crystal; space group; system; method; remark; result; lab value
4H-GeC; No. 186; (0001)-plane biaxial strain: -2%; SCAN; -; theoretical smallest direct gap 3.847 eV; -
WRuAgAl; No. 216; -; PBEsol; -; theoretical E_gap 0.00 eV; -
corundum-type Ga2O3; -; (0001)-plane biaxial strain: +1%; HSE06@PBE; -; theoretical E_gap 4.21 eV; unstrained Ga2O3 (α, corundum, R-3c): band gap 5.1 eV
ScCu2InO4; P-3m1; -3% biaxial strain in the (0001) plane; PBE; doubtful; "hole effective mass (harmonic mean over directions) 1.313 mₑ; energy relative to the unstrained structure 16.54 meV per atom"; -
GaAlP2; No. 156; uniaxially strained by -0.75% along [11-20]; PBE; -; m_e* 0.36 mₑ; -
L12 Ni3Ga; -; constrained to the Ni3Si lattice; CHGNet 0.3.0 (machine-learned potential); -; "isotropic shear modulus μ (Hill approximation) 51.73 GPa; Young's modulus E in the Hill approximation 145.4 GPa; C11 292.6 GPa; C12 238.8 GPa; C44 79.94 GPa; Voigt-Reuss-Hill Poisson ratio ν_VRH 0.406"; unstrained Ni3Ga (Pm-3m): C11 191.1 GPa (rectangular parallelepiped resonance), C12 123.2 GPa (rectangular parallelepiped resonance), C44 107.5 GPa (rectangular parallelepiped resonance)
Y3AlO6; R3; -; r2SCAN; -; "isotropic shear modulus μ (Hill approximation) 73.16 GPa; Young's modulus E in the Hill approximation 189.7 GPa; C11 303.0 GPa; C12 149.0 GPa; C13 95.10 GPa"; -
Pt5Pd3Si8; Pm; +2% uniaxial strain along [001]; PBEsol; -; "largest Pt–ligand distance in the first coordination shell 2.942 Å; avg. transverse strain ε_T -0.699 %"; -
Sc4InN5; No. 166; -; PBE; -; "lattice parameter a 3.231 Å; cell parameter along the c axis 39.28 Å; crystal density 5.117 g/cm³; mean nearest-neighbour (NN) spacing 2.268 Å; minimum first-shell coordination distance d_min of N 2.246 Å; largest N–ligand distance in the first coordination shell 2.328 Å"; -
BiSbAs2O10; No. 2; (100)-plane biaxial strain: -2%; WC; -; theoretical smallest direct gap 1.054 eV; -
CdSnO3; No. 12; -; SevenNet-l3i5 (machine-learned potential); without LO-TO splitting; ω_max(Γ) 652 1/cm; -
B27 FeB; -; +2% (001) biaxial strain, out-of-plane dimension fixed; PBE; -; "density of electronic states g(E) within roughly 0.2 eV on either side of the Fermi level 0.830 states/eV per atom; DOS spin polarization near E_F -66.00 %; largest local magnetic moment (spin contribution) 1.291 μ_B; average of the two in-plane principal stresses (tension taken as positive) 11.93 GPa"; unstrained FeB (Pnma): ordered moment 1.1 μB (for Fe, 4 K, magnetisation)
Ca6MgTl; R-3m; +3% biaxial strain in the (0001) plane, other dimensions held; PBEsol; -; "density of electronic states g(E) within roughly 0.2 eV on either side of the Fermi level 0.871 states/eV per atom; energy relative to the unstrained structure 9.579 meV per atom; average of the two in-plane principal stresses (tension taken as positive) 1.547 GPa"; -
SrPbZrSnO6; Pm; -; SevenNet-l3i5 (machine-learned potential); -; B_0 126 GPa; -
SiC; No. 186; (0001)-plane biaxial strain: +0.5%; Tersoff (force field); -; "energy relative to the unstrained structure 0.948 meV per atom; average of the two in-plane principal stresses (tension taken as positive) 2.909 GPa"; -
WRu3; Pmmm; -; PBE; -; theoretical E_gap 0.00 eV; -